First-principles data

formula  symmetry  system  method  result  experimental value
Y4Al2O9  P21/c  Be on Al's site  r²SCAN, against HSE06's band edges  EC − ED 4.55 eV; acceptor ionization energy ΔEA from the valence band edge 1.48 eV; depth ΔE of the deepest defect level from the closer of Ec and Ev 1.48 eV; defect luminescence band maximum 2.83 eV; defect capture barrier Eb (classical) 1.14 eV  -
zinc-blende GeSi  F-43m  -  r2SCAN  cell volume per atom 21 A^3/atom  -
WTaAgO6  R3  -  r²SCAN+U  heat of formation -2.2 eV atom⁻¹  -
NiAuBi3  P21/m  -  PBEsol  net spin moment 0.0 μB/atom  -
SrSeO3 (strontium selenite)  Pnma  -  r2SCAN  cell volume per atom 15 A^3/atom  SrSeO3 (P21/m): volume 15.29 Å³/atom (295 K, diffraction)
(0001)-oriented GaLa6Si2 surface  P-62m  -  r²SCAN+rVV10  surface formation energy 1.0 J m-2  -
Er2Sr3O5Br2  I4/mmm  -  r2SCAN  mass per unit volume 5.97 g/cc; energy above the convex hull of competing phases 74 meV atom⁻¹  -
(2-10)-oriented VZr15O32 surface  P1  -  r2SCAN  surface formation energy 1.2 J m-2  -
(13-3)-oriented Pd6B surface  C2/c  -  PBEsol  E_vac − EF 5.2 eV  -
InAg2CsS3  P21/c  -  r²SCAN+rVV10  formation energy E_f of the most favorable swap defect between two different elements 1.26 eV  -
Co12Ca2Si7  P-6  -  r2SCAN  calculated band-gap energy 0.0 eV  -
AgCu2Y2  P4/mbm  -  r²SCAN+rVV10  heat of formation -0.2 eV atom⁻¹  -